Simulation summary

We ran HSE06 on alpha-GeTe and found that its bulk modulus in HSE06 is 35 GPa, its shear modulus in HSE06 is 27 GPa and its Young's modulus in HSE06 is 64 GPa. Measurements on it find a bulk modulus of 35 GPa (synchrotron powder XRD in a diamond anvil cell), a shear modulus of 23.4 GPa (ultrasonic pulse-echo time of flight) and a Young's modulus of 50.9 GPa (resonant ultrasound spectroscopy at room temperature).
We ran HSE06 on ordered MgSe0.8S0.2 [Immm] and found that its bulk modulus in HSE06 is 68.2 GPa, its shear modulus in HSE06 is 47 GPa and its Young's modulus in HSE06 is 115 GPa.
We ran HSE06 on ferrous pseudobrookite (FeTi2O5) and found that its bulk modulus in HSE06 is 189.5 GPa, its shear modulus in HSE06 is 68 GPa and its Young's modulus in HSE06 is 182 GPa.
When Cu2ZnSiTe4 [I-4] is calculated with HSE06+D3, the bulk modulus in HSE06 is 62 GPa, the shear modulus in HSE06 is 28 GPa, the Young's modulus in HSE06 is 72 GPa, the mean sound speed is 2.405 km/s and the shear modulus of the softest plane and direction is 17.0 GPa.
When ordered Mg0.25Cd0.5Zn0.25Te [I-4] is calculated with HSE06+D3, the bulk modulus in HSE06 is 47 GPa, the shear modulus in HSE06 is 16 GPa, the Young's modulus in HSE06 is 42 GPa, the mean sound speed is 1.905 km/s and the shear modulus of the softest plane and direction is 9.1 GPa.
We ran HSE06+D3 on ordered AgGaTe1.5S0.5 [C2] and found that its bulk modulus in HSE06 is 54 GPa, its shear modulus in HSE06 is 18 GPa, its Young's modulus in HSE06 is 49 GPa, its mean sound speed is 1.955 km/s and its shear modulus of the softest plane and direction is 10.2 GPa.
When ZrGe2 [Cmcm] is calculated with HSE06, the bulk modulus in HSE06 is 120 GPa, the shear modulus in HSE06 is 83 GPa and the Young's modulus in HSE06 is 202 GPa.
We ran HSE06 on CuNbF6 [R-3] (remark: relaxed again to an a axis 15% longer than its try's) and found that its bulk modulus in HSE06 is 5 GPa, its shear modulus in HSE06 is 4 GPa and its Young's modulus in HSE06 is 10 GPa.